{"formula": "AlBNP", "sg": "P6̄m2", "xc": "r2SCAN+D3(BJ)", "V/N [A^3/atom]": 15.6}
{"formula": "Sn3S5Se", "sg": "P3m1", "case": "+3% uniaxial strain along [0001]", "xc": "SevenNet-l3i5+D3(BJ) (machine-learned potential)", "V/N [A^3/atom]": 23.8}
{"formula": "CoMo₂", "sg": "I4/mcm", "xc": "PBEsol", "V/N [A^3/atom]": 13.6}
{"formula": "Sb", "sg": "Pm3̄m", "observed": "volume = 31.55 Å³/atom (diffraction)", "xc": "PBE", "V/N [A^3/atom]": 30.2}
{"formula": "Ba2AuSbS4", "sg": "Pmmm", "case": "at 0.5 GPa", "xc": "PBE", "remark": "doubtful: it relaxed to a cell whose proportions differ from the given one's by over 8%", "V/N [A^3/atom]": 28.4}
{"formula": "ordered Ga₀.₅Al₀.₅P", "sg": "P3m1", "case": "-0.75% [112̄0] uniaxial strain", "xc": "GFN1-xTB (tight binding)", "V/N [A^3/atom]": 21.9}
{"formula": "MgCaNH", "sg": "I4̄m2", "xc": "r2SCAN", "V/N [A^3/atom]": 13.3}
{"formula": "Cu₃Co₅", "sg": "P6̄m2", "xc": "SevenNet-l3i5 (machine-learned potential)", "V/N [A^3/atom]": 11.2}
{"formula": "TiMo3S8", "sg": "Imm2", "xc": "LDA", "V/N [A^3/atom]": 16.9}
{"formula": "fluorite-type SiO₂", "observed": "SiO2 (P3121): volume = 12.58 Å³/atom (diffraction)", "xc": "PBEsol", "V/N [A^3/atom]": 7.8}
{"formula": "In8Se7S", "sg": "Cm", "xc": "MACE-MPA-0+D3(BJ) (machine-learned potential)", "V/N [A^3/atom]": 29.8}
{"formula": "Al5P2As2Sb", "sg": "R3m", "xc": "LDA", "V/N [A^3/atom]": 22.7}